DFT results

Within PBE, Ag1 Co2 Ni1 (space group P4/mmm) is found to have a calculated band gap of 0.00 eV. Within WC, C3 Nb1 Ta1 Ti1 (space group P-3m1) (P-3m1 order with 0% unlike pairs) is found to have a calculated band gap of 0.00 eV. Ga2AlPAs2 (space group P3m1) was studied in HSE06@PBE, where its calculated band gap equals 1.54 eV. Ge4 Pb1 (space group I-4m2) was studied in PBE, where its calculated band gap equals 0.00 eV. N3 Ti1 Zr2 (space group C2/m) (C2/m order with 50% unlike pairs) was studied in BLYP, where its calculated band gap equals 0.00 eV. elpasolite Cs2LiYCl6 (+1% biaxial strain in the (110) plane, other dimensions held) was studied in HSE06@PBE, where its calculated band gap equals 6.56 eV. Measurements on unstrained Cs2LiYCl6 (Fm-3m) find a band gap of 7.5 eV (estimate from optical spectroscopy). Within LDA, B1 Co1 (space group P63/mmc) is found to have a calculated band gap of 0.00 eV. As measured, B1 Co1 (Pnma) has a band gap of 0 eV (a metal, no gap). Within B3LYP+D3(BJ), rock-salt LiCl (space group Fm-3m) (+1.5% biaxial strain in the (110) plane) is found to have a calculated band gap of 8.20 eV. In the lab, unstrained LiCl (Fm-3m) shows a band gap of 9.5 eV (approximate, exciton absorption not clearly separated, optical absorption). Within PBEsol, Al1 C2 In1 Ti6 (space group Pmma) is found to have a calculated band gap of 0.00 eV. Within PBEsol+D3(BJ), In1 Te1 (space group P63/mmc) (-2.4% biaxial strain in the (0001) plane) (remark: doubtful: the k-points may have missed a band edge, or a crossing of bands) is found to have a calculated band gap of 0.21 eV. As measured, In1 Te1 (P63/mmc) has a band gap of 1.8 eV (film, 2 layers, scanning tunnelling spectroscopy). Ge1 O5 Y2 (space group C2/c) was studied in HSE06@PBE, where its calculated band gap equals 5.75 eV. Within HSE06@PBE, Al1 Ga2 Sb3 (space group I-4m2) (+0.75% shear strain between [110] and [001]) is found to have a calculated band gap of 0.70 eV. Within PBE, EuZn2CSe (space group P3m1) (-1% biaxial strain in the (0001) plane) is found to have a calculated band gap of 0.00 eV. Within HSEsol, Ge1 O6 Si2 (space group C222) is found to have a calculated band gap of 6.59 eV. Within PBEsol, BaNi2AsBi (space group I4mm) is found to have a calculated band gap of 0.00 eV. Within WC, Al2 In1 N6 Sc3 (space group Cm) is found to have a calculated band gap of 2.15 eV. Within r2SCAN, In4Se3S (space group P3m1) is found to have a calculated band gap of 0.90 eV. Li2Zn2PAs (space group R3m) was studied in PBE+D4, where its calculated band gap equals 0.93 eV. In4 P3 Sb1 (space group Amm2) was studied in PBE, where its calculated band gap equals 0.00 eV. As1 Ga1 In1 Sb1 (space group P3m1) (+1.5% biaxial strain in the (0001) plane) was studied in r2SCAN, where its calculated band gap equals 0.00 eV. C1 Cr3 Hf2 N4 (space group R-3m) was studied in LDA, where its calculated band gap equals 0.00 eV. Within PBE, Al2 In1 N4 Sc1 (space group Pm) (+3.6% uniaxial strain along [010]) is found to have a calculated band gap of 1.98 eV. Within PBE, Nb2VN3 (space group Immm) (at 4.5 GPa) is found to have a calculated band gap of 0.00 eV. B8 La1 Th1 W2 (space group Amm2) (+1.5% biaxial strain in the (001) plane, other dimensions held) was studied in r2SCAN+D3(BJ)-ATM+SOC, where its calculated band gap equals 0.00 eV.